{"compound": "RuCo₂NiSi₈", "space_group": "No. 8", "method": "PBE", "atomic volume [A^3/atom]": 13.5}
{"compound": "KNaMgF₄", "space_group": "No. 107", "method": "PBEsol", "atomic volume [A^3/atom]": 13.7}
{"compound": "V₃Pb", "space_group": "No. 194", "system": "+1% biaxial strain in the (0001) plane", "method": "PET-OMat-S (machine-learned potential)", "atomic volume [A^3/atom]": 16.7, "lab value": "unstrained V3Pb (Pm-3n): volume 15.04 Å³/atom (diffraction)"}
{"compound": "PtNi₄Si₁₀", "space_group": "No. 71", "method": "PET-OMat-S (machine-learned potential)", "atomic volume [A^3/atom]": 13.9}
{"compound": "alpha-CdSO4", "space_group": "Pmn21", "method": "PET-OMat-S (machine-learned potential)", "atomic volume [A^3/atom]": 13.1, "lab value": "volume 12.12 Å³/atom (diffraction)"}
{"compound": "PbB2SiO6", "space_group": "R-3", "method": "PBEsol", "atomic volume [A^3/atom]": 10.4}
{"compound": "RuGe", "space_group": "Pm-3m", "method": "MACE-MPA-0 (machine-learned potential)", "atomic volume [A^3/atom]": 13.8}
{"compound": "TaWMo₂Se₈", "space_group": "No. 156", "system": "-2% biaxial strain in the (0001) plane", "method": "GFN1-xTB (tight binding)", "atomic volume [A^3/atom]": 18.7}
{"compound": "HfZrCoP", "space_group": "No. 6", "method": "PBE", "atomic volume [A^3/atom]": 16.4}
{"compound": "Ge₄SSeTe₂", "space_group": "No. 6", "system": "-0.8% biaxial strain in the (001) plane", "method": "rev-vdW-DF2", "atomic volume [A^3/atom]": 24.9}
{"compound": "Mn₃Ni₂AgP₃", "space_group": "No. 38", "system": "+1.6% biaxial strain in the (001) plane", "method": "MACE-MPA-0 (machine-learned potential)", "atomic volume [A^3/atom]": 13.2}
{"compound": "BaCd₂Sb₂", "space_group": "No. 164", "method": "PBE", "atomic volume [A^3/atom]": 33.4}
{"compound": "Ta₄Ru₂C₃N₃", "space_group": "No. 189", "system": "+3% biaxial strain in the (10-10) plane", "method": "PET-OMAD-S (machine-learned potential)", "atomic volume [A^3/atom]": 10.9}
{"compound": "Pb₂HfTiO₆", "space_group": "No. 38", "method": "SevenNet-l3i5 (machine-learned potential)", "atomic volume [A^3/atom]": 13.9}
{"compound": "ZrTiSi2", "space_group": "Pmn21", "system": "-0.8% biaxial strain in the (010) plane", "method": "PBE", "atomic volume [A^3/atom]": 16.2}
{"compound": "TiMo2", "space_group": "P-3m1", "method": "r2SCAN", "atomic volume [A^3/atom]": 15.8}